* stannite-type Cu$_{2}$ZnSiS$_{4}$, +0.8% biaxial strain in the (110) plane: GGA-PBEsol V/N 17.7 Å^3/atom; vs experimental value: unstrained Cu2ZnSiS4 (Pmn21): volume 18.26 Å³/atom (296 K, diffraction)
* orthorhombic Al3 Ta1 Ti2 [#65], -2.4% uniaxial strain along [100]: r²SCAN unit cell dimension a 3.891 Å, lattice parameter b 12.06 Å, lattice parameter c 4.104 Å, mass per unit volume 6.164 g/cm3, average nearest-neighbor distance 2.792 Å, smallest first-neighbour distance of tantalum 2.793 Å